First-principles data

crystal  space group  case  method  result  expt.
AuZnAl  F-43m  -  DFT (PBEsol)  mass density 8.936 g/cm^3; mean nearest-neighbour (NN) spacing 2.594 angstrom; cell length a 5.991 angstrom; average nearest-neighbor distance at the 8-coordinate Au site 2.594 angstrom  -
ordered Hf0.75Zr0.25N  C2/c  -  DFT (PBEsol)  mass density 12.39 g/cm^3; mean nearest-neighbour (NN) spacing 2.237 angstrom; cell length a 11.05 angstrom; lattice parameter b 6.380 angstrom; lattice constant c 5.510 angstrom; angle between the a and c axes of the conventional cell 109.5 deg  -
copper  Fm-3m  -  DFT (PBEsol)  mass density 9.365 g/cm^3; mean nearest-neighbour (NN) spacing 2.516 angstrom; cell length a 3.559 angstrom; average nearest-neighbor distance at the 12-coordinate Cu site 2.516 angstrom  density = 8960 kg/m³ (at STP), a = 3.61 Å (fcc, 298 K)
intermetallic ZrOs  Pm-3m  -  DFT (PBE)  mass density 13.22 g/cm^3; mean nearest-neighbour (NN) spacing 2.842 angstrom; cell length a 3.282 angstrom; average nearest-neighbor distance at the 8-coordinate Zr site 2.842 angstrom  a = 3.263 Å (diffraction)
TaCrN2 (tantalum chromium nitride)  Pmm2  -  DFT (PBE)  mass density 11.24 g/cm^3; mean nearest-neighbour (NN) spacing 2.136 angstrom; cell length a 2.778 angstrom; lattice parameter b 2.842 angstrom; lattice constant c 4.882 angstrom; average nearest-neighbor distance at the 6-coordinate Cr site 2.127 angstrom  -
MnFeCo2Ni4  P-4m2  -  DFT (PBE)  mass density 8.536 g/cm^3; mean nearest-neighbour (NN) spacing 2.498 angstrom; cell length a 3.576 angstrom; lattice constant c 7.049 angstrom; average nearest-neighbor distance at the 12-coordinate Co site 2.517 angstrom  -
Hf4Pt7Ge6  Im-3m  -  DFT (PBE)  mass density 14.40 g/cm^3; mean nearest-neighbour (NN) spacing 2.681 angstrom; cell length a 8.340 angstrom; mean first-shell distance ⟨R⟩ for the Pt site 2.614 angstrom  -
ordered In0.125Ga0.875P  P3m1  -  DFT (LDA)  mass density 4.361 g/cm^3; mean nearest-neighbour (NN) spacing 2.350 angstrom; cell length a 3.838 angstrom; lattice constant c 25.39 angstrom; average nearest-neighbor distance at the 4-coordinate P site 2.361 angstrom  -
VMnO4  Cmmm  -  DFT (PBEsol)  mass density 5.028 g/cm^3; mean nearest-neighbour (NN) spacing 1.884 angstrom; cell length a 6.290 angstrom; lattice parameter b 6.356 angstrom; lattice constant c 2.806 angstrom; average nearest-neighbor distance at the 6-coordinate V site 1.893 angstrom  -
intermetallic AuCu2Sn  Pmmn  -  DFT (PBEsol)  mass density 11.93 g/cm^3; mean nearest-neighbour (NN) spacing 2.693 angstrom; cell length a 4.385 angstrom; lattice parameter b 5.793 angstrom; lattice constant c 4.853 angstrom; average nearest-neighbor distance at the 12-coordinate Au site 2.806 angstrom  -
SnBiF  P3m1  -  PBE+D3(BJ)  mass density 8.860 g/cm^3; mean nearest-neighbour (NN) spacing 2.885 angstrom; cell length a 4.728 angstrom; lattice constant c 3.357 angstrom; average nearest-neighbor distance at the 3-coordinate Bi site 3.197 angstrom  -
WS2  P63mc  -  rev-vdW-DF2  mass density 7.759 g/cm^3; mean nearest-neighbour (NN) spacing 2.430 angstrom; cell length a 3.187 angstrom; lattice constant c 12.07 angstrom; average nearest-neighbor distance at the 6-coordinate W site 2.430 angstrom  WS2 (phase not stated): density = 7.5 g/cm³ (hexagonal)
Cd2SSe  Pmn21  -  DFT (PBE)  mass density 5.000 g/cm^3; mean nearest-neighbour (NN) spacing 2.598 angstrom; cell length a 4.288 angstrom; lattice parameter b 8.589 angstrom; lattice constant c 6.058 angstrom; average nearest-neighbor distance at the 4-coordinate Cd site 2.627 angstrom  -
copper(II) selenide  Cmcm  -  DFT (r2SCAN)  mass density 6.015 g/cm^3; mean nearest-neighbour (NN) spacing 2.358 angstrom; cell length a 3.925 angstrom; lattice parameter b 7.016 angstrom; lattice constant c 17.15 angstrom; minimum nearest-neighbour distance for Cu 2.287 angstrom  CuSe (klockmannite (α), P63/mmc): density = 5.99 g/cm³
rocksalt niobium carbide  Fm-3m  -  DFT (LDA)  mass density 8.019 g/cm^3; mean nearest-neighbour (NN) spacing 2.215 angstrom; cell length a 4.429 angstrom; average nearest-neighbor distance at the 6-coordinate C site 2.215 angstrom  density = 7.8 g/cm³ (298 K), a = 4.466 Å
Ge3C  P3m1  -  DFT (LDA)  mass density 5.739 g/cm^3; mean nearest-neighbour (NN) spacing 2.126 angstrom; cell length a 3.577 angstrom; lattice constant c 12.01 angstrom; average nearest-neighbor distance at the 4-coordinate C site 2.102 angstrom  -
V2O5  P21/c  -  DFT (r2SCAN)  mass density 3.102 g/cm^3; mean nearest-neighbour (NN) spacing 1.672 angstrom; cell length a 9.595 angstrom; lattice parameter b 4.878 angstrom; lattice constant c 8.945 angstrom; angle between the a and c axes of the conventional cell 111.6 deg  V2O5 (rhombic, Pmmn): density = 3.357 g/cm³ (291 K)
Fe3Ag3Sb2 (iron silver antimonide)  P4mm  -  DFT (PBEsol)  mass density 9.488 g/cm^3; mean nearest-neighbour (NN) spacing 2.648 angstrom; cell length a 3.969 angstrom; lattice constant c 8.161 angstrom; mean first-shell distance ⟨R⟩ for the Fe site 2.677 angstrom  -
intermetallic Fe7Co  Im-3m  (001) biaxial strain, ε = -2.4%  DFT (PBEsol)  mass density 8.730 g/cm^3; mean nearest-neighbour (NN) spacing 2.405 angstrom; shortest center-to-vertex distance in the Co coordination polyhedron 2.405 angstrom; longest center-to-vertex distance in the Co coordination polyhedron 2.405 angstrom; ε⊥ (normal to the (001) plane) 2.732 %  -
NbTaSiGe  Pmmm  -  DFT (PBE)  mass density 9.452 g/cm^3; mean nearest-neighbour (NN) spacing 2.629 angstrom; cell length a 3.556 angstrom; lattice parameter b 3.873 angstrom; lattice constant c 4.778 angstrom; average nearest-neighbor distance at the 12-coordinate Ta site 2.894 angstrom  -
SnSi5  Imm2  -  DFT (PBEsol)  mass density 3.249 g/cm^3; mean nearest-neighbour (NN) spacing 2.384 angstrom; cell length a 3.961 angstrom; lattice parameter b 11.89 angstrom; lattice constant c 5.626 angstrom; average nearest-neighbor distance at the 4-coordinate Sn site 2.570 angstrom  -
Pb2HfSnO6  P4/mmm  -  DFT (PBE)  mass density 9.456 g/cm^3; mean nearest-neighbour (NN) spacing 2.233 angstrom; cell length a 4.152 angstrom; lattice constant c 8.228 angstrom; average nearest-neighbor distance at the 6-coordinate Sn site 2.066 angstrom  -
In6P5N  P31m  -  DFT (r2SCAN)  mass density 5.006 g/cm^3; mean nearest-neighbour (NN) spacing 2.392 angstrom; cell length a 7.028 angstrom; lattice constant c 6.651 angstrom; average nearest-neighbor distance at the 4-coordinate P site 2.553 angstrom  -
SnMoSe3Te  P3m1  -  PBE+D3(BJ)  mass density 6.821 g/cm^3; mean nearest-neighbour (NN) spacing 2.747 angstrom; cell length a 3.321 angstrom; lattice constant c 14.76 angstrom; average nearest-neighbor distance at the 6-coordinate Sn site 3.049 angstrom  -